Computed values

According to AM05, CaSrSn2O6 in P4/mmm has an average volume per atom of 14 Å³ per atom. According to PET-OMAD-S (machine-learned potential), ordered CsSnCl₁.₅Br₁.₅ in Pmm2, orthorhombic ((001)-plane biaxial strain: +1.2%) has an average volume per atom of 36 Å³ per atom. At the PBE+D3(BJ) level, TiSnS3Te in P3m1 (-0.5% biaxial strain in the (0001) plane) shows an average volume per atom of 22 Å³ per atom. At the BLYP+D3 level, rocksalt magnesium sulfide ((001)-plane biaxial strain: +1.5%) shows an average volume per atom of 19 Å³ per atom. In experiments on unstrained MgS (Fm-3m), the volume is 17.61 Å³/atom (diffraction). According to r²SCAN, lithium niobate (LiNbO₃) in Amm2, orthorhombic has an average volume per atom of 12 Å³ per atom. When LiNbO3 (R3c) is measured, the volume is 10.62 Å³/atom (293 K, diffraction). According to PET-OMat-S+D3(BJ) (machine-learned potential), ordered SnS₀.₅Se₁.₅ in P-3m1, trigonal ((0001)-plane biaxial strain: +1%) has an average volume per atom of 25 Å³ per atom. At the EAM (force field) level, NiAu in C2/m (-2% biaxial strain in the (100) plane) shows an average volume per atom of 14 Å³ per atom. At the PBE+D3(BJ) level, lanthanum tritelluride (LaTe₃) in Cmcm, orthorhombic (uniaxially strained by -1% along [010]) shows an average volume per atom of 31 Å³ per atom. According to optB88-vdW, TaSi in P6₃/mmc, hexagonal has an average volume per atom of 21 Å³ per atom. At the PBE level, ordered In₀.₁₂₅Ga₀.₈₇₅P₀.₁₂₅As₀.₈₇₅ in Cm, monoclinic ((001)-plane biaxial strain: +3%) shows an average volume per atom of 25 Å³ per atom. At the PBEsol level, rock-salt LaS in Fm-3m shows an average volume per atom of 25 Å³ per atom. As measured, it has a volume of 24.24 Å³/atom (diffraction). According to GFN1-xTB (tight binding), Ga6N5P in P3m1 (+2% biaxial strain in the (0001) plane) has an average volume per atom of 15 Å³ per atom.